According to r2SCAN, HfSi2 (P6/mmm) has an E_form of -0.13 eV/atom. According to PBEsol, B20 RuGe (P213) has an E_form of -0.31 eV/atom. At the PBE+D3(BJ) level, Sn5CdO6 (Pm) shows an E_form of -1.27 eV/atom. At the r2SCAN level, MgCdCo2O4 (Pm) (remark: not the ground state) shows an E_form of -1.56 eV/atom. At the r2SCAN level, orthorhombic PtSi (Pnma) shows an E_form of -0.69 eV/atom. In experiments on it, the formation enthalpy is -120 kJ/mol (298.15 K). According to LDA, ordered Al0.5Ga0.5BN2 (P-42m) has an E_form of -1.13 eV/atom. According to PET-OMat-S (machine-learned potential), ReSn2S3Se3 (P3m1) (remark: doubtful: it includes the strain energy of another functional's geometry) has an E_form of -0.21 eV/atom. At the PET-OMat-S (machine-learned potential) level, Ge2STe (P4/mmm) shows an E_form of -0.04 eV/atom. According to vdW-DF-cx, ordered Zr0.5Ti0.5SnTe4 (P2/m) has an E_form of -0.44 eV/atom. At the PBE level, Hf2NO (R-3m) shows an E_form of -1.96 eV/atom. According to PBEsol+D3(BJ), CdF2 (P6222) (remark: doubtful: it relaxed to a cell whose proportions differ from the given one's by over 8%) has an E_form of -1.79 eV/atom. In experiments on CdF2 (Fm-3m), the formation enthalpy is -164.9 kcal/mol (298 K). According to r2SCAN, wurtzite AlSb (P63mc) (initially wurtzite) has an E_form of -0.25 eV/atom. Measurements on AlSb (sphalerite, F-43m) find a formation enthalpy of -12.44 kcal/mol (298 K, extrapolated from 800 K with constant ΔCp, solid-electrolyte emf). According to SevenNet-0 (machine-learned potential), ordered LiTa0.5Nb0.5O3 (R3) has an E_form of -2.60 eV/atom. According to LDA, ScNbMnCo (P4mm) (remark: doubtful: it includes the strain energy of another functional's geometry) has an E_form of -0.19 eV/atom. According to MACE-MPA-0 (machine-learned potential), MoMn (Cmmm) has an E_form of 0.09 eV/atom. At the r2SCAN level, Hf2ZrGeO8 (P2/m) (remark: doubtful: it includes the strain energy of another functional's geometry) shows an E_form of -3.30 eV/atom. At the LAK level, SrFe2TiO6 (R32) (remark: not the ground state; doubtful: it includes the strain energy of another functional's geometry) shows an E_form of -2.27 eV/atom. According to rev-vdW-DF2, GeScSbSe4 (I-4m2) has an E_form of -0.66 eV/atom. At the PBEsol level, ordered PtIrSi0.5Ge1.5 (Pm) shows an E_form of -0.54 eV/atom. At the PBEsol level, TaCo4Al (P-3m1) (ferromagnetic configuration) shows an E_form of -0.27 eV/atom. According to PBE, Zn2ScAl3O8 (R-3m) (remark: doubtful: it includes the strain energy of another functional's geometry) has an E_form of -2.79 eV/atom. According to PBEsol, FeCoB2 (Pmn21) has an E_form of -0.43 eV/atom. According to PBEsol, Co2Cu3 (R-3m) (remark: doubtful: it includes the strain energy of another functional's geometry) has an E_form of 0.14 eV/atom. According to r2SCAN, CSi3O8 (Cmmm) (remark: doubtful: it includes the strain energy of another functional's geometry) has an E_form of -1.93 eV/atom. At the PET-MAD-S 1.6 (machine-learned potential) level, ordered ReS1.5Se0.5 (Cm) (remark: doubtful: it includes the strain energy of another functional's geometry) shows an E_form of -0.38 eV/atom. At the PBEsol level, WAg (Cmmm) shows an E_form of 0.64 eV/atom. According to AM05, LiCrTe2 (P-3m1) (remark: doubtful: it includes the strain energy of another functional's geometry) has an E_form of -0.44 eV/atom. According to PET-MAD-S 1.6 (machine-learned potential), ordered Na1.5Li1.5As (P3m1) has an E_form of -0.62 eV/atom. At the PET-OMAD-S (machine-learned potential) level, a 2D form of InSc3SeTe5 shows an E_form of -0.91 eV/atom. At the PBE level, delta-TaN (Fm-3m) shows an E_form of -0.84 eV/atom. Experimentally, TaN (phase not stated) has a formation enthalpy of -58.2 kcal/mol (298 K). At the vdW-DF level, Fe4CoPtNi2 (P4/mmm) (remark: doubtful: it includes the strain energy of another functional's geometry) shows an E_form of -0.04 eV/atom. At the rev-vdW-DF2 level, ordered SnTe0.5Se0.5 (Pmc21) shows an E_form of -0.36 eV/atom.